Simulation summary

- α-Ti (P6$_3$/mmc): r2SCAN+D4 elastic constant C$_{33}$ 199 GPa, elastic constant C$_{44}$ 52.3 GPa, elastic constant C$_{66}$ 51.7 GPa; vs measured: C33 181 GPa (hcp), C44 46.7 GPa (hexagonal, single crystal, 293 K), C66 35.2 GPa (single crystal)
- monoclinic GaTlSe$_2$: vdW-DF3-opt2 (remark: it relaxed far from the starting structure) volume per atom 28.0 Å³ per atom; vs measured: volume 28.00 Å³/atom (diffraction)
- trippkeite CuAs$_2$O$_4$: r2SCAN+U total magnetic moment per atom 0.14 μB/atom; vs measured: saturation moment per atom 0.15 μB (tetragonal trippkeite (schafarzikite type), 1.85 K, SQUID magnetization)
- CuSe3Br (Pmna): r2SCAN+D4 calculated minimum vertical gap between the valence and conduction bands 1.27 eV
- α-Ca: r²SCAN sound velocity, longitudinal 4.40 km/s, shear-wave speed 2.43 km/s, θ$_{Debye}$ 220 K; vs measured: longitudinal speed of sound 4.39 km/s, transverse speed of sound 2210 m/s (fcc (A1), 348 K), Debye temperature 230 K (compiled low-temperature limit)
- hexagonal GaS: SCAN lattice constant a 3.591 Å, c lattice constant 15.999 Å; vs measured: a = 3.587, c = 15.492 Å (quoted experimental value)
- SnGa$_2$GeS$_6$ (Fdd2): revPBE+D3 (remark: D3 may have made this false; it relaxed far from the starting structure) heat of formation -0.55 eV atom⁻¹
- CsCl-type PdLu (Pm-3m): rev-vdW-DF2 heat of formation -0.93 eV atom⁻¹
- ferruccite (NaBF$_4$): LAK heat of formation -3.20 eV atom⁻¹; vs measured: formation enthalpy -1844.7 kJ/mol (298 K)
- Cs2Ag2TiS4 (P42/mcm): r²SCAN heat of formation -1.20 eV atom⁻¹
- monoclinic Sm$_2$O$_3$: PBEsol volume per atom 14.7 Å³ per atom; vs measured: volume 14.97 Å³/atom (diffraction)
- NaV2O4 (C2/c): r2SCAN+rVV10 total magnetic moment per atom 0.43 μB/atom
- PdH (Fm-3m): PBEsol bulk modulus 203 GPa; vs measured: bulk modulus 187 GPa (polycrystal, X-ray diffraction in a diamond anvil cell)
- cubic RbBH$_4$ (F-43m): optB88-vdW lattice constant a 6.883 Å
- zinc blende InAs (F-43m): PBE TO(Γ) frequency 199 cm⁻¹; vs measured: zone-centre TO phonon 27 meV (zincblende)
- CuCaP$_2$O$_7$ (P2$_1$/c): B3LYP heat of formation -2.40 eV atom⁻¹
- CaMg2Bi2 (P-3m1): HSE06 heat of formation -0.68 eV atom⁻¹
- hexagonal Ce$_2$O$_3$: B3LYP calculated minimum vertical gap between the valence and conduction bands 3.34 eV; vs measured: band gap 2.4 eV
- tetragonal U$_3$Si: r2SCANh volume per atom 19.4 Å³ per atom; vs measured: volume 19.77 Å³/atom (diffraction)
- Al$_4$W (Cm): PBE0 volume per atom 15.9 Å³ per atom
- TaTl$_3$S$_4$ (I-43m), on the r2SCAN+rVV10 structure: r2SCANh calculated bandgap energy 3.36 eV; vs measured: band gap 2.7 eV (optical absorption edge)
- Cu3Au-type Pt$_3$Sc: HSE06, corrected for spin-orbit coupling heat of formation -1.14 eV atom⁻¹; vs measured: formation enthalpy -0.98 eV/atom
- Tl$_2$Te$_3$ (Cc): r²SCAN calculated bandgap energy 0.63 eV; vs measured: Tl2Te3 (C2/c): band gap 0.7 eV
- CdSiP$_2$ chalcopyrite: r2SCAN+D3 maximum phonon frequency at Γ with the non-analytical term correction 512 cm⁻¹
- Lu$_2$O$_3$ (Ia-3): HSEsol orientation-averaged shear modulus G 77.2 GPa, polycrystalline Young's modulus E 201 GPa, aggregate Poisson's ratio 0.302, elastic constant C$_{11}$ 256 GPa, elastic constant C$_{12}$ 125 GPa, elastic constant C$_{13}$ 125 GPa; vs measured: shear modulus 69.31 GPa (Mn2O3 type, polycrystal, 293 K, 96% dense, resonance), Young's modulus 178 GPa (ceramic), Poisson's ratio 0.287 (Mn2O3 type, polycrystal, 293 K, 96% dense, resonance)
- Rh$_3$Nb (Pm-3m): RPBE volume per atom 15.0 Å³ per atom; vs measured: volume 14.34 Å³/atom (diffraction)
- Al$_2$MnO$_4$ spinel (Fd-3m): optB86b-vdW heat of formation -2.75 eV atom⁻¹; vs measured: formation enthalpy -501.4 kcal/mol, or -3.106 eV/atom (spinel, 298 K)
- CdCl2-type NiCl$_2$, on the r2SCAN+U+rVV10 structure: HSE06 (remark: on the structure from r²SCAN+U+rVV10) high-frequency dielectric constant 3.58
- marcasite-type FeSe2 (Pnnm): AM05 bulk modulus 138 GPa; vs measured: bulk modulus 114.1 GPa (marcasite-type orthorhombic, single crystal, 300 K, single-crystal X-ray microdiffraction in diamond anvil cell)
- sodium bromate (P2$_1$3): revPBE+D3 volume per atom 15.4 Å³ per atom; vs measured: volume 15.09 Å³/atom (diffraction)
- cubic TaN: r2SCAN0 lattice constant a 4.372 Å; vs measured: a = 4.336 Å (δ, fcc)
- CuDyGe (P6$_3$mc): AM05 lattice constant a 4.213 Å, c lattice constant 7.060 Å; vs measured: a = 4.231, c = 7.179 Å (polycrystal, 300 K, powder XRD)